Within r2SCAN+rVV10, the (01-13) facet of CdCl2 (P-3m1, #164) is found to have an E_surf of 0.24 J/m2.

SnAl6Ba2Te12 (P4/n, #85) was studied in r²SCAN, where its G equals 14 GPa and its tensile modulus equals 35 GPa.

Within strained cells' levels (r2SCAN, without spin-orbit coupling), α-SnSe (temperature: 600, bands: hse06, carriers: electrons, doping: 19) is found to have an electron DP constant of 1.8 eV.

AlInSb2 (I-42d, #122) was studied in HSE, where its calculated smallest direct band-gap energy E_g,dir equals 1.34 eV.

Sn2Cd2GeTe3Se2 (R3m, #160) was studied in r2SCAN, on the structure from r2SCANh, of the electrons alone, at long wavelengths, where its index of refraction computed with r²SCAN equals 4.060 and its birefringence calculated with r²SCAN equals 0.922.

Within r2SCAN+U, WTaO2F4 (I4/m, #87) is found to have a heat of formation of -2.79 eV atom⁻¹.

W2Sr3O9 (C2/c, #15) was studied in r2SCANh (remark: without LO-TO splitting), where its maximum zone-center phonon frequency (no LO-TO splitting) equals 914 cm⁻¹.

Li3CaSbO5 (P-1) was studied in r²SCAN, where its atomic volume equals 10.6 Å^3/atom.

Within r²SCAN, SnHfO4 (Cmmm, #65) (temperature: 300) is found to have a LTC in the direction of easiest heat flow at 300 K from the phonon Boltzmann equation at the r2SCAN level of 46.48 W/(m·K), a lattice contribution to the thermal conductivity at 300 K (directional average, single isotope per element, r2SCAN + BTE) of 33.54 W/(m·K), a 4-phonon to total scattering rate ratio for heat-carrying modes (phonon BTE, r2SCAN, 300 K) of 3.7 %, a mean free path above which phonons carry half of the heat at 300 K (Boltzmann transport, r²SCAN) of 75.2 nm, a r2SCAN-BTE κ_l ∥ a at 300 K of 25.29 W/(m·K) and a phonon thermal conductivity along b at 300 K from r²SCAN Boltzmann transport calculations of 26.95 W/(m·K).

Within r2SCAN+rVV10, PtTe (R-3m, #166) is found to have a density of 11.69 g cm⁻³, an energy relative to the most stable decomposition products of -8 meV atom⁻¹, a cohesive energy (E_coh) of 4.68 eV atom⁻¹ and a density of states at the Fermi level of 0.44 per eV per atom.

TaZr3O3NS4 (C2/m, #12) was studied in r²SCAN, where its G equals 24 GPa and its tensile modulus equals 60 GPa.

Within Boltzmann equation in the hybrid HSE06, GaNaGeAs2 (R3m, #160) (temperature: 300) is found to have a direction-averaged lattice thermal conductivity κ_lat at 300 K from the HSE06 phonon BTE of 4.40 W/(m·K), a phonon thermal conductivity κ_ph in the direction where it is lowest, from the Boltzmann equation with HSE06 at 300 K of 1.36 W/(m·K), a κ_L,max/κ_L,min at 300 K (HSE06, BTE) of 4.35, a mean frequency-normalised phonon linewidth at 300 K from HSE06 Boltzmann transport of 1.78 % and a κ_C/(κ_P + κ_C) at 300 K (phonon BTE, HSE06) of 2.03 %.

Fe2Si3 (Pbcn, #60) (non-spin-polarized) was studied in r²SCAN, where its atomic volume equals 11.7 Å^3/atom.

Ti2MgO4 (R3m, #160) (wavelength: 555, thickness: 200) was studied in r2SCAN, for the best-conducting or the mean polarisation (remark: above a zero of ε1 at 0.41 eV that is too damped to count), where its lowest plasmon excitation energy (polarization-averaged or polarized along the best-conducting direction) equals 1.85 eV.

Pt2YB2C (I4/mmm, #139) was studied in linear response in r2SCAN, where its electron-phonon interaction constant λ equals 1.30.

Ga4Te5 (R32, #155) was studied in r2SCAN+rVV10, where its G equals 18 GPa and its tensile modulus equals 44 GPa.

Al2MgSe4 (R-3m, #166) was studied in r2SCAN+rVV10, where its atomic volume equals 23.9 Å^3/atom.

Ga12CdCs4Sb6P4 (I-43m, #217) was studied in r²SCAN, where its atomic volume equals 25.6 Å^3/atom.

AlRuFeV (F-43m, #216) (temperature: 300) was studied in Boltzmann equation in PET-MAD, on a structure that the potential relaxed and DFT didn't, where its direction-averaged lattice thermal conductivity at 300 K from the phonon BTE with a machine-learning interatomic potential equals 34.82 W/(m·K), its phonon thermal conductivity in the direction of highest conductivity at 300 K from Boltzmann transport calculations with an ML potential equals 34.82 W/(m·K), its lowest principal lattice thermal conductivity (LTC) at 300 K from a phonon BTE calculation with a machine learning potential (MLP) equals 34.82 W/(m·K), its ratio of largest to smallest principal lattice thermal conductivity at 300 K from the phonon Boltzmann equation with a machine-learnt potential equals 1.00, its MLIP-BTE average κ_lat at 300 K with no isotope scattering equals 38.20 W/(m·K) and its average phonon linewidth-to-frequency ratio at 300 K from the Boltzmann transport equation with a machine-learned interatomic potential equals 0.30 %.

Within HSE06 with spin-orbit coupling where it matters, at 300 K, In2Se3 (Cmc21, #36) (carriers: electrons) is found to have an electron density-of-states effective mass (HSE06) of 0.64 m0.

VLiO3 (R3c, #161) was studied in HSE, where its calculated band gap equals 3.76 eV. In the lab, VLiO3 (C2/c) shows a band gap of 3.1 eV (powder, 295 K, diffuse reflectance).

MoLu2O6 (P321, #150) was studied in HSE, where its phonon thermal conductivity in the direction of highest conductivity at 300 K from HSE06 Boltzmann transport calculations equals 2.02 W/(m·K).

Al3AgNaSi (P4/nmm, #129) was studied in r²SCAN, where its atomic volume equals 19.6 Å^3/atom.

Sc2Te3 (C2/m, #12) was studied in optB86b-vdW, where its total magnetic moment per atom equals 0.00 μ_B/atom.

Within GGA-PBEsol, the (10-12) facet of NbC8 (P6/mmm, #191) is found to have an E_surf of 0.28 J/m2.

GaAuZr (F-43m, #216) (carriers: holes) was studied in a model fitted to full electron-phonon transport (PBEsol, on bands fitted to HSE06's, with spin-orbit coupling), where its highest direction-averaged hole power factor (PF), modeled by a fit to full matrix elements equals 31 μW/(cm K²).

The (0 0 1) facet of MoLiOCl2F3 (P-1, #2) was studied in r2SCAN+rVV10, where its IP equals 8.05 eV.

Within r2SCAN+rVV10, MoSr3O5 (P4/mmm, #123) is found to have an atomic volume of 15.0 Å^3/atom.

Within r2SCAN+rVV10, the (1 0 3) facet of SnIn (P4/mmm, #123) is found to have a work function of 4.21 eV.

AlRhNb6 (Pm-3, #200) was studied in r²SCAN, where its heat of formation equals -0.29 eV atom⁻¹.

TiZrYN3 (P3m1, #156) was studied in GGA-PBEsol, where its total magnetic moment per atom equals 0.00 μ_B/atom.

Within r²SCAN, V2Ta3TiC (Fd-3m, #227) is found to have a G of 91 GPa and a tensile modulus of 234 GPa.